Computed values

According to MEAM (force field), fluorite-type PtAl2 (Fm-3m) (+4.5% biaxial strain in the (110) plane) (remark: without LO-TO splitting) has a top zone-centre optical mode of 492 cm⁻¹. According to LDA (VWN), Heusler SnPd2Sc (Fm-3m) has a calculated energy gap of 0.00 eV. Measurements on it find a band gap of 0 eV (BiF3 type, a metal, no gap). At the GW (G0W0 from PBE) level, RbBr (Fm-3m) (on the lattice of KBr) shows a calculated energy gap of 7.23 eV. When unstrained RbBr (Fm-3m) is measured, the optical gap is 6.6 eV (lowest absorption peak). According to PET-OMAD-S (machine-learned potential), antifluorite Na2Se (Fm-3m) (-1.5% uniaxial strain along [001]) has a total energy per atom referenced to zero strain of 0.664 meV atom⁻¹ and an axial stress under uniaxial loading (tensile positive) of -0.545 GPa. According to DFT (PBEsol), MgBa3S4 (Pm-3m) (remark: doubtful: the cell and its end members may not have kept one structure) has a mixing energy relative to MgS and BaS in the Fm-3m structure of 210.2 meV atom⁻¹. At the LDA (VWN) level, rock-salt scandium antimonide shows a density of electronic states g(E) within roughly 0.2 eV on either side of the Fermi level of 0.187 states/eV per atom, a mean Fermi velocity ⟨vF⟩ of 6.684 10⁵ m/s, a Drude plasma energy ħω_p averaged over directions of 3.028 eV and a (ρλ)_avg over directions of 37.02 10⁻¹⁶ Ω m². At the DFT (PBEsol) level, InNaF2 (R-3m) (remark: without LO-TO splitting) shows a top zone-centre optical mode of 428 cm⁻¹. At the PET-OMAD-S (machine-learned potential) level, bromellite (beryllium oxide) (at 12 GPa) shows a V/N of 6.5 Å3/atom. In experiments on BeO (P63mc) at ambient pressure, the volume is 6.90 Å³/atom (diffraction). At the DFT (PBE) level, Al2RhRu (P4/mmm) (1 + 1 superlattice) shows a ΔEf of -0.89 eV/atom. At the DFT-LDA level, Al3PAs2 (I-4m2) shows a V/N of 21.6 Å3/atom. At the DFT (PBEsol) level, CuIr3 (Pm-3m) shows a vL (polycrystal) of 5.012 km s⁻¹, a polycrystalline shear wave velocity of 2.552 km s⁻¹ and an elastic Debye temperature θD of 356.7 K. At the DFT (PBEsol) level, AgNi2Si (Fm-3m) (remark: without LO-TO splitting) shows a top zone-centre optical mode of 248 cm⁻¹. According to PET-OMAD-S (machine-learned potential), L12 SnPt3 (remark: without LO-TO splitting) has a top zone-centre optical mode of 171 cm⁻¹. According to DFT (PBEsol), alpha-MoB2 (P6/mmm) (at 5 GPa) has a calculated energy gap of 0.00 eV. When MoB2 (hexagonal, P6/mmm) at ambient pressure is measured, the band gap is 0 eV (metallic, no gap). According to DFT (PBEsol), half-Heusler hafnium nickel tin has an a of 6.035 Å, a ρ of 10.76 g/cm3 and a nearest-neighbor distance averaged over all atoms of 2.613 Å. Measurements on it find a = 6.084 Å (diffraction) and a density of 10.5 g/cm³ (AgAsMg type, powder, X-ray density). According to r2SCAN meta-GGA, Ti2Cd (I4/mmm) (on the lattice of Ti2Pd) has a density of electronic states g(E) within roughly 0.2 eV on either side of the Fermi level of 0.728 states/eV per atom, a mean Fermi velocity ⟨vF⟩ of 3.306 10⁵ m/s, a Drude plasma energy ħω_p averaged over directions of 3.924 eV, an intraband plasma energy for polarisation parallel to the basal plane of 4.392 eV, a Drude plasma frequency for light polarized along c of 2.760 eV and a (ρλ)_avg over directions of 12.41 10⁻¹⁶ Ω m². At the r2SCAN meta-GGA level, AlInO3 (R3m) (+1.2% biaxial strain in the (0001) plane) shows a calculated energy gap of 2.80 eV. According to DFT (PBEsol), PbCa2N2 (I4/mmm) has a calculated energy gap of 0.00 eV. According to DFT (PBEsol), strontium subnitride (Sr2N) (R-3m) (on the lattice of Ca2N) has a stiffness matrix element C13 of 28.11 GPa, a stiffness matrix element C33 of 99.22 GPa, a stiffness matrix element C44 of 3.29 GPa and a Poisson's ratio (Voigt–Reuss–Hill average) of 0.385. At the DFT (PBEsol) level, cadmium telluride (CdTe) (+1.2% biaxial strain in the (001) plane) shows a ρ of 5.783 g/cm3, a nearest-neighbor distance averaged over all atoms of 2.819 Å, a minimum distance from Te to its nearest neighbors of 2.819 Å, a distance from Te to its farthest first-shell neighbor of 2.819 Å and a strain perpendicular to the (001) plane of -1.641 %. Experimentally, unstrained CdTe (cubic, F-43m) has a density of 5.86 g/cm³. At the DFT (PBE) level, NiCuAl2 (P4/mmm) (on the lattice of PtCuAl2) shows a total magnetic moment per atom of 0.00 Bohr magnetons per atom. According to PET-OMAD-S (machine-learned potential), NbHf2CN2 (P3m1) has an incompressibility of 257 GPa. According to PET-OMAD-S (machine-learned potential), InAlSb2 (P-4m2) has a polycrystalline shear wave velocity of 2.182 km s⁻¹ and an elastic Debye temperature θD of 228.6 K. According to DFT (PBEsol), Al3NP2 (P3m1) (+0.8% biaxial strain in the (11-20) plane) has a total energy per atom referenced to zero strain of 1.246 meV atom⁻¹ and an average in-plane stress (tensile positive) of 1.561 GPa. According to DFT-LDA, BGaP2 (P-4m2) has an elastic Debye temperature θD of 628.6 K. At the MS2 level, O3-RhNaO2 (-4.5% biaxial strain in the (0001) plane, other dimensions held) shows an electron band mass of 0.77 m_e. According to DFT-LDA, Heusler AlPd2Zr (Fm-3m) has a V/N of 15.9 Å3/atom. At the DFT (PBE) level, chalcopyrite silver gallium selenide shows a V/N of 25.8 Å3/atom. As measured, it has a volume of 24.42 Å³/atom (diffraction). At the PET-OMAD-S (machine-learned potential) level, CdHgS2 (P3m1) shows an incompressibility of 59 GPa. According to GFN1-xTB (tight binding), cubic boron nitride (remark: without LO-TO splitting) has a top zone-centre optical mode of 1007 cm⁻¹. Experimentally, it has a highest zone-centre phonon of 1054 cm⁻¹. According to DFT (PBEsol), MgZnSe2 (P3m1) has an incompressibility of 55 GPa. At the DFT (PBEsol) level, Ge2SiC (P-4m2) (-1.5% biaxial strain in the (001) plane) shows a polycrystalline shear wave velocity of 3.928 km s⁻¹ and an elastic Debye temperature θD of 515.4 K.